Calculated properties

Experimentally, MgZnO2 (alloy, P63mc) has a band gap of 4.5 eV (film). We ran evGW@r²SCAN on MgZnO2 (space group I41/amd) (-2.25% biaxial strain in the (001) plane) and found that its calculated smallest direct gap is 6.027 eV.
When Tl2CaI4 (space group C2/m, No. 12) is calculated with evGW0@PBEsol, the calculated smallest direct gap is 4.095 eV.
Experiment gives BeSe (F-43m) a smallest direct gap of 5.5 eV (zincblende, direct gap at zone centre). When zinc-blende beryllium selenide (space group F-43m, No. 216) is calculated with GW (G0W0 from HSE06), the calculated smallest direct gap is 6.112 eV.
We ran TM on Ca2OTe (space group I-42d, No. 122) (with the lattice vectors of Cd2OTe) and found that its calculated smallest direct gap is 2.365 eV.
When Pb2ScNaO6 (space group R3, No. 146) (ε_biax = +1% in the (10-10) plane) is calculated with HSE12s, the calculated smallest direct gap is 2.011 eV.
When Cs2H2FCl3 (space group Fmm2) (+2.4% uniaxial strain along [100], other dimensions held) is calculated with HSE06, the calculated smallest direct gap is 6.043 eV.
We ran MS2 on aluminum vanadate (space group F-43m, No. 216) (ε_biax = +1% in the (001) plane) and found that its calculated smallest direct gap is 3.804 eV.
We ran DD-r²SCANH on NaBrF2 (space group P63/mmc, No. 194) (uniaxial [0001] strain of -0.5%) and found that its calculated smallest direct gap is 5.711 eV.
When PdBaO3 (space group P63mc, No. 186) is calculated with QSGW, the calculated smallest direct gap is 4.198 eV.
We ran HSE06 on InYGe2O7 (space group C2, No. 5) (ε_biax = +1% in the (001) plane) and found that its calculated smallest direct gap is 4.671 eV.
When LiCuSc2S4 (space group I-42m) (on the lattice of LiCuSc2Se4) is calculated with HSE12, the calculated smallest direct gap is 3.233 eV.
We ran HSE06 on RuSi4P4 (space group P1, No. 1) and found that its calculated smallest direct gap is 2.425 eV.